DFT results

According to r2SCAN+rVV10, Gd2PdO4 (I4/mmm) has a volume of 13.2 Å³ per atom.
At the r2SCANh level, BeAl2S4 (Pnma) shows a volume of 19.7 Å³ per atom.
At the DFT-r2SCAN level, CaV₂O₅ (#63) shows a volume of 14.4 Å³ per atom.
At the DFT-r2SCAN level, Cs₂HgPdF₆ (#123) shows a volume of 18.0 Å³ per atom.
At the r2SCAN+rVV10 level, Cu₃AuI₆ (#12) shows a volume of 30.6 Å³ per atom.
According to DFT-PBE, indium(I) chloride (InCl) (#62) has a volume of 31.4 Å³ per atom. When InCl (P213) is measured, the volume is 29.56 Å³/atom (diffraction).
According to DFT-r2SCAN, EuYON (#129) has a volume of 15.3 Å³ per atom.
According to DFT-HSE06, FeCr₃S₆ (#146) has a volume of 18.9 Å³ per atom.
According to r2SCAN+rVV10, Sb2O3 (Pnnm) has a volume of 17.4 Å³ per atom. Experimentally, Sb2O3 (Fd-3m) has a volume of 17.17 Å³/atom (diffraction).
At the r2SCAN+rVV10 level, Be2MnN2 (I4/mmm) shows a volume of 10.1 Å³ per atom.
According to DFT-r2SCAN, UV2N2 (R-3m) has a volume of 11.9 Å³ per atom.
According to DFT-r2SCAN, EuAuGe (Imm2) has a volume of 22.3 Å³ per atom. Measurements on it find a volume of 22.27 Å³/atom (diffraction).
According to r2SCAN+rVV10, LaIrSi (#129) has a volume of 21.5 Å³ per atom. In experiments on LaIrSi (P213), the volume is 21.47 Å³/atom (diffraction).
At the r2SCAN+rVV10 level, PaPo2 (P4/nmm) shows a volume of 33.1 Å³ per atom.
According to r2SCAN+rVV10, K₄BaAs₂ (#62) has a volume of 36.6 Å³ per atom.
According to DFT-PBE, AgRuF₇ (#74) has a volume of 18.8 Å³ per atom. In experiments on AgRuF7 (P21/c), the volume is 14.41 Å³/atom (diffraction).